DFT results

compound & space group & case & experiment & method & remark & result \\
\hline
CuGaAl & P4/nmm & - & - & r²SCAN & - & lattice constant a 4.093 Å; lattice constant c 5.629 Å; density 5.644 g/cm³; mean distance to the nearest neighbour 2.481 Å \\
K$_3$In$_2$Cl$_5$ (potassium indium chloride) & No. 139 & - & - & GGA-PBEsol & - & elastic Debye temperature 182.2 K \\
In3GaN2As2 & Cm & +0.5% biaxial strain in the (010) plane & - & PET-MAD-S 1.6+D3(BJ) (machine-learned potential) & without LO-TO splitting & highest zone-center phonon 533 cm-1 \\
Cd$_6$HgSe$_3$Te$_4$ & No. 160 & - & - & GGA-PBEsol & - & elastic constant C44 12.38 GPa; Poisson's ratio (Hill average) 0.356; longitudinal speed of sound in a polycrystal 3.240 km/s; transverse speed of sound in a polycrystal 1.530 km/s; elastic Debye temperature 162.2 K \\
bismuth selenochloride (BiSeCl) & No. 186 & - & - & HSE06+D3 & - & calculated smallest direct gap 2.088 eV \\
LaCuAl2Ga & I4mm & +3% biaxial strain in the (001) plane & - & rMS-RPBEl & - & calculated band gap 0.00 eV \\
Ni3Sn & P63/mmc & +1.2% uniaxial strain along [1-100] & unstrained Ni3Sn (P63/mmc): volume 12.89 Å³/atom (diffraction) & HSEsol+SOC & - & volume 12.2 Å³/atom \\
magnesium indium selenide (MgIn$_2$Se$_4$) & No. 227 & - & - & AK13 & - & calculated band gap 2.20 eV \\
cubic barium zirconate & - & +2% uniaxial strain along [001] & unstrained BaZrO3 (Pm-3m): density 6.26 g/cm³ (pycnometry) & r²SCAN & - & density 6.105 g/cm³; mean distance to the nearest neighbour 2.278 Å; shortest distance from O to its first shell of neighbours 2.094 Å; longest distance from O to its first shell of neighbours 2.145 Å; mean transverse strain -0.409 % \\
La$_2$AlTe (lanthanum aluminum telluride) & No. 63 & - & - & GGA-PBEsol & - & formation energy -0.95 eV/atom \\
Mn2SiSnY & Cmcm, no. 63 & - & - & r²SCAN & - & density 5.815 g/cm³; mean distance to the nearest neighbour 2.645 Å; lattice constant a 5.998 Å; lattice constant b 11.16 Å; lattice constant c 5.895 Å; mean distance from Sn to its 5 nearest neighbours 2.669 Å \\
In$_3$GaP$_3$Sb & No. 25 & - & - & mTASK & - & electron effective mass 0.09 m_e \\
barium aluminum tantalate (Ba$_2$AlTaO$_6$) & No. 225 & +1% uniaxial strain along [001] & - & HSE & - & calculated smallest direct gap 4.733 eV \\
carbon dioxide (CO$_2$) & No. 136 & at 2 GPa & CO2 (Pa-3) at ambient pressure: volume 14.82 Å³/atom (150 K, diffraction) & HSE06+D3 & - & volume 12.9 Å³/atom \\
Zn3STeSe & Cc & - & - & r²SCAN & - & density 5.146 g/cm³; mean distance to the nearest neighbour 2.411 Å; lattice constant a 7.008 Å; lattice constant b 12.13 Å; lattice constant c 6.997 Å; β of the conventional cell 109.4 ° \\
Si3CSn2 & Imm2 & -1.5% biaxial strain in the (100) plane & - & PET-OMAD-S (machine-learned potential) & without LO-TO splitting & highest zone-center phonon 550 cm-1 \\